Calculated properties

AgCuHfSe3 [Cmcm] was studied in PET-OMat-S (machine-learned potential), where its V/N equals 21.2 Å^3/atom.
Within PBEsol+D3, GeF4 [I-43m] (at 4 GPa) is found to have a V/N of 12.9 Å^3/atom. When GeF4 (I-43m) at ambient pressure is measured, the volume is 16.50 Å³/atom (diffraction).
monoclinic CdNaKO2 [C2/m, No. 12] (at the lattice parameters of RbNaCdO2) was studied in B3LYP, where its calculated bandgap equals 2.59 eV.
Within MACE-MPA-0 (machine-learned potential), NiSiO3 [R-3] (-2.25% uniaxial strain along [0001], other dimensions held) (remark: without LO-TO splitting) is found to have an ω_max(Γ) of 793 cm⁻¹.
Within PET-OMat-S (machine-learned potential), orthorhombic InZnNb4Hf4 [Cmmm, No. 65] is found to have a lowest zone-centre optic mode frequency (negative when imaginary) of 75.57 cm⁻¹.
Within DFT (LDA), monoclinic ZnAsS3 [C2/m, No. 12] ((001) biaxial strain, ε = +1.5%) (remark: without LO-TO splitting) is found to have an ω_max(Γ) of 400 cm⁻¹.
monoclinic SnPb2MgS4 [C2/m, No. 12] (at the lattice parameters of MgPb2SnSe4) was studied in mBEEF, where its calculated Eg^dir equals 1.395 eV.
RbScO2 [I-42d] (at 3 GPa) was studied in DD-RSH-CAM, where its calculated bandgap equals 7.14 eV.
Within DFT (LDA), orthorhombic Cd2SnTe3 [Ama2, No. 40] (remark: doubtful: it includes the strain energy of another functional's geometry) is found to have a heat of formation of -0.26 eV/atom.
Within LAK, rhombohedral InCa2CsCl6 [R3, No. 146] (remark: doubtful: it includes the strain energy of another functional's geometry) is found to have a heat of formation of -2.43 eV/atom.
trigonal PtSn2Zr2S10 [P-3m1, No. 164] was studied in rVV10, where its lowest zone-centre optic mode frequency (negative when imaginary) equals 15.65 cm⁻¹.
FrRbNa2OBr2 [I4mm] was studied in DFT (PBEsol), where its ε(0) equals 7.4.
Within PET-OMAD-S (machine-learned potential), tetragonal Al2IrNb [P4/mmm, No. 123] is found to have an elastic tensor component C44 of 122.0 GPa, a polycrystalline Poisson's ratio ν (Hill average) of 0.286, a longitudinal wave velocity of the polycrystalline aggregate of 5.597 km/s, an aggregate shear-wave velocity VS of 3.062 km/s and a θD^el of 413.3 K.
Within DFT (r2SCAN), cubic Mg3PBr3 [Pm-3m, No. 221] is found to have an ε(0) of 15.7.
Within DFT (PBEsol), trigonal Al2Co2Si [P-3m1, No. 164] (uniaxial strain ε = +2% along [0001]) is found to have a V/N of 12.8 Å^3/atom.
Within r2SCAN+D3(BJ), BaTa2O6 [C2/m] is found to have a CBM effective mass of 1.11 mₑ.
tetragonal YAg5 [P4/mmm, No. 123] was studied in DFT (PBEsol), where its mean density of states in a window of roughly ±0.2 eV centred on EF equals 0.384 states/eV per atom, its shear modulus (VRH average) equals 19.39 GPa, its Young's modulus E in the Hill approximation equals 54.55 GPa, its elastic tensor component C11 equals 99.63 GPa, its elastic tensor component C12 equals 97.42 GPa and its elastic tensor component C13 equals 90.25 GPa.
Within hybrid DFT (HSE06), tetragonal PbSnHf4As6 [I-42m, No. 121] (at the lattice parameters of Hf4PbGeAs6) is found to have a calculated bandgap of 0.00 eV.
Sn3S4Se2 [C2/m] (-1.5% uniaxial strain along [010]) was studied in HSE06+D3(BJ), where its calculated bandgap equals 1.43 eV.
trigonal Sn2Hg2CaSr [P3m1, No. 156] was studied in DFT (r2SCAN) (remark: without LO-TO splitting), where its ω_max(Γ) equals 173 cm⁻¹.
tetragonal Cu4Ni2Y [I4/mmm, No. 139] (at the lattice parameters of YNi2Zn4) was studied in DFT (PBEsol) (remark: doubtful), where its ρab (phonon-limited, 300 K) equals 13.09 μΩ·cm.
Within DFT (PBEsol), Ti3FeRh2 [P4/mmm] is found to have a shear modulus (VRH average) of 66.47 GPa, a Young's modulus E in the Hill approximation of 180.3 GPa, an elastic tensor component C11 of 336.2 GPa, an elastic tensor component C12 of 120.5 GPa, an elastic tensor component C13 of 174.8 GPa and an elastic tensor component C33 of 269.3 GPa.
orthorhombic Rh3Co3Nb2 [Fmmm, No. 69] was studied in DFT (PBEsol), where its heat of formation equals -0.34 eV/atom.
orthorhombic AlRhMo2 [Pmmm, No. 47] was studied in DFT (r2SCAN), where its mean density of states in a window of roughly ±0.2 eV centred on EF equals 0.558 states/eV per atom and its average electron speed at the Fermi level equals 4.419 10⁵ m/s.